DFT (LDA) run on Sb2SeTe2 [P-1], sheet, 2 layers finished: calculated minimum direct band gap = 0.447 eV [measured: bulk Sb2SeTe2 (alloy, R-3m): band gap 0.42 eV (98 K, FTIR)]
DFT-r2SCAN run on (11-20) Hf3RhS6 surface [R-3, rhombohedral], thickness t = 9.1 Å finished: surface formation energy = 0.72 J/m2
MS1 run on B4P2AsSb [P-4m2], neutral P interstitial, 32-atom cell finished: net spin magnetisation per cell = 1 μ_B, largest local magnetic moment (spin contribution) = 0.234 μ_B
DFT-PBEsol run on (010) Ag2HgGeSeTe3 surface [Cm, monoclinic], thickness t = 8.9 Å finished: CBM depth below vacuum = 4.33 eV
DFT-PBEsol run on ordered Sn0.4375Ge0.5625 [P3m1, trigonal], neutral Va_Ge center (site 3 of 9), simulation box of 48 atoms (remark: doubtful: the moment doesn't fit the electron count, so bands are partly filled on this k-mesh) finished: net spin magnetisation per cell = 0.527 μ_B, largest local magnetic moment (spin contribution) = 0.040 μ_B
DFT-PBEsol run on FeAg2ZnO4 [P2/m, monoclinic] finished: average DOS within approximately ±0.4 eV of the Fermi level = 0.363 states/eV per atom, spin polarization P close to the Fermi level = -80.33 %, largest local magnetic moment (spin contribution) = 1.572 μ_B
MGGAC run on (100) La2Ni2Au surface [Cmmm, orthorhombic], thickness t = 7.8 Å finished: calculated band gap = 0.00 eV
TASK run on YAgS2 [C2], (100) surface, 10.0 Å film finished: CBM depth below vacuum = 3.44 eV
M06-SX run on Ga4SiGeSe2 [I-4, tetragonal] finished: volume = 23.3 A^3/atom
rev-vdW-DF2 run on vanadium(III) oxychloride [Pmmn, orthorhombic], sheet, thickness of 2 layers finished: work function = 5.36 eV
r²SCAN+rVV10 run on V3Al [Pm-3n, cubic], Ge_Al center, 25% Ge substitution finished: average DOS within approximately ±0.4 eV of the Fermi level = 1.200 states/eV per atom, spin polarization P close to the Fermi level = -16.03 %, net spin magnetisation per cell = 5.946 μ_B, largest local magnetic moment (spin contribution) = 0.387 μ_B
PET-OMAD-S (machine-learned potential) run on (10-10) SrIn5 surface [P6/mmm, hexagonal], thickness t = 4.5 Å finished: surface formation energy = 0.62 J/m2
rVV10 run on TaWSSe3 [P-3m1] finished: average DOS within approximately ±0.4 eV of the Fermi level = 0.353 states/eV per atom
DFT-PBEsol run on CaRh6As4 [P-6m2] finished: average DOS within approximately ±0.4 eV of the Fermi level = 0.465 states/eV per atom
rSCAN run on YHBrI [R3m, rhombohedral], sheet, thickness of 3 layers (remark: doubtful) finished: CBM depth below vacuum = 3.24 eV
MACE-MPA-0 (machine-learned potential) run on (110) Cu3GeO4 surface [Pmn2_1, orthorhombic], thickness t = 8.3 Å finished: surface formation energy = 0.42 J/m2